Calculated properties

With r²SCAN+rVV10, harmonic, we obtain for NaAg2AsSe4 (No. 121) a lowest phonon among the waves that double the cell (negative if imaginary) by r2SCAN of -35 cm⁻¹, a highest phonon at Γ without the LO shift by r2SCAN of 276 cm⁻¹, a lowest optical phonon at Γ (negative if imaginary) by r2SCAN of -30 cm⁻¹, a top of the phonon spectrum by r2SCAN of 286 cm⁻¹ and a most imaginary phonon (negative, or 0 if there is none) by r2SCAN of -35 cm⁻¹.

With r²SCAN+rVV10, harmonic, we obtain for the calcium zinc selenide CaZnSe2 (No. 31) a lowest phonon among the waves that double the cell (negative if imaginary) by r2SCAN of 33 cm⁻¹, a highest phonon at Γ without the LO shift by r2SCAN of 254 cm⁻¹, a lowest optical phonon at Γ (negative if imaginary) by r2SCAN of 55 cm⁻¹, a mean phonon frequency by r2SCAN of 145 cm⁻¹, a zero-point energy by r2SCAN of 26.9 meV per atom and a ratio of the lowest phonon gap's upper edge to its lower (1 if there is no gap) by r2SCAN of 1.

Calculations on Rb2TeSe4 (No. 12) with r²SCAN+rVV10, harmonic yield a lowest phonon among the waves that double the cell (negative if imaginary) by r2SCAN of 29 cm⁻¹, a highest phonon at Γ without the LO shift by r2SCAN of 256 cm⁻¹, a lowest optical phonon at Γ (negative if imaginary) by r2SCAN of 41 cm⁻¹, a mean phonon frequency by r2SCAN of 104 cm⁻¹, a zero-point energy by r2SCAN of 19.2 meV per atom and a ratio of the lowest phonon gap's upper edge to its lower (1 if there is no gap) by r2SCAN of 1.54.

With r²SCAN+rVV10, harmonic, we obtain for Ag2TeS3 (Cc) a lowest phonon among the waves that double the cell (negative if imaginary) by r2SCAN of 25 cm⁻¹, a highest phonon at Γ without the LO shift by r2SCAN of 360 cm⁻¹, a lowest optical phonon at Γ (negative if imaginary) by r2SCAN of 37 cm⁻¹, a mean phonon frequency by r2SCAN of 153 cm⁻¹, a zero-point energy by r2SCAN of 28.4 meV per atom and a ratio of the lowest phonon gap's upper edge to its lower (1 if there is no gap) by r2SCAN of 1.24.

With r²SCAN+rVV10, harmonic, we obtain for SrPtSi (P213) a lowest phonon among the waves that double the cell (negative if imaginary) by r2SCAN of 49 cm⁻¹, a highest phonon at Γ without the LO shift by r2SCAN of 396 cm⁻¹, a lowest optical phonon at Γ (negative if imaginary) by r2SCAN of 62 cm⁻¹, a mean phonon frequency by r2SCAN of 177 cm⁻¹, a zero-point energy by r2SCAN of 32.9 meV per atom and a ratio of the lowest phonon gap's upper edge to its lower by r2SCAN with dispersion forces (1 if there is no gap) of 1.41.

With r²SCAN+rVV10, harmonic, we obtain for La2PI2 (No. 164) a lowest phonon among the waves that double the cell (negative if imaginary) by r2SCAN of 13 cm⁻¹, a highest phonon at Γ without the LO shift by r2SCAN of 268 cm⁻¹, a lowest optical phonon at Γ (negative if imaginary) by r2SCAN of 56 cm⁻¹, a mean phonon frequency by r2SCAN of 123 cm⁻¹, a zero-point energy by r2SCAN of 22.8 meV per atom and a ratio of the lowest phonon gap's upper edge to its lower (1 if there is no gap) by r2SCAN of 1.35.

With r²SCAN+rVV10, harmonic, we obtain for Bi4(P2Se6)3 (No. 2) a lowest phonon among the waves that double the cell (negative if imaginary) by r2SCAN of 12 cm⁻¹, a highest phonon at Γ without the LO shift by r2SCAN of 480 cm⁻¹, a lowest optical phonon at Γ (negative if imaginary) by r2SCAN of 21 cm⁻¹, a mean phonon frequency by r2SCAN of 174 cm⁻¹, a zero-point energy by r2SCAN of 32.3 meV per atom and a ratio of the lowest phonon gap's upper edge to its lower by r2SCAN with dispersion forces (1 if there is no gap) of 1.151.

Calculations on zincblende zinc telluride with r²SCAN+rVV10, harmonic yield a lowest phonon among the waves that double the cell (negative if imaginary) by r2SCAN of 42 cm⁻¹, a highest phonon at Γ without the LO shift by r2SCAN of 181 cm⁻¹, a lowest optical phonon at Γ (negative if imaginary) by r2SCAN of 181 cm⁻¹, a mean phonon frequency by r2SCAN of 129 cm⁻¹, a zero-point energy by r2SCAN of 24.0 meV per atom and a ratio of the lowest phonon gap's upper edge to its lower (1 if there is no gap) by r2SCAN of 1.13. Experimentally, ZnTe (F-43m) has a highest zone-centre phonon of 177 cm⁻¹ (zinc blende, single crystal, 300 K, off-resonance Raman).

Calculations on chalcopyrite-ordered Ga2SbAs with r²SCAN+rVV10, harmonic yield a lowest phonon among the waves that double the cell (negative if imaginary) by r2SCAN of 52 cm⁻¹, a highest phonon at Γ without the LO shift by r2SCAN of 258 cm⁻¹, a lowest optical phonon at Γ (negative if imaginary) by r2SCAN of 66 cm⁻¹, a mean phonon frequency by r2SCAN of 164 cm⁻¹, a zero-point energy by r2SCAN of 30.5 meV per atom and a ratio of the lowest phonon gap's upper edge to its lower (1 if there is no gap) by r2SCAN of 1.03.

With r²SCAN+rVV10, harmonic, we obtain for the magnesium cadmium telluride Mg3CdTe4 (No. 115) a lowest phonon among the waves that double the cell (negative if imaginary) by r2SCAN of 23 cm⁻¹, a highest phonon at Γ without the LO shift by r2SCAN of 286 cm⁻¹, a lowest optical phonon at Γ (negative if imaginary) by r2SCAN of 36 cm⁻¹, a mean phonon frequency by r2SCAN of 146 cm⁻¹, a zero-point energy by r2SCAN of 27.1 meV per atom and a ratio of the lowest phonon gap's upper edge to its lower (1 if there is no gap) by r2SCAN of 1.09.

With r²SCAN+rVV10, harmonic, we obtain for Y3NiSn3 (C2/m) a lowest phonon among the waves that double the cell (negative if imaginary) by r2SCAN of 24 cm⁻¹, a highest phonon at Γ without the LO shift by r2SCAN of 225 cm⁻¹, a lowest optical phonon at Γ (negative if imaginary) by r2SCAN of 50 cm⁻¹, a mean phonon frequency by r2SCAN of 130 cm⁻¹, a zero-point energy by r2SCAN of 24.2 meV per atom and a ratio of the lowest phonon gap's upper edge to its lower (1 if there is no gap) by r2SCAN of 1.

With r²SCAN+rVV10, harmonic, we obtain for In5As3S3 (No. 25) a lowest phonon among the waves that double the cell (negative if imaginary) by r2SCAN of 9 cm⁻¹, a highest phonon at Γ without the LO shift by r2SCAN of 361 cm⁻¹, a lowest optical phonon at Γ (negative if imaginary) by r2SCAN of 32 cm⁻¹, a mean phonon frequency by r2SCAN of 165 cm⁻¹, a zero-point energy by r2SCAN of 30.8 meV per atom and a ratio of the lowest phonon gap's upper edge to its lower by r2SCAN with dispersion forces (1 if there is no gap) of 1.13.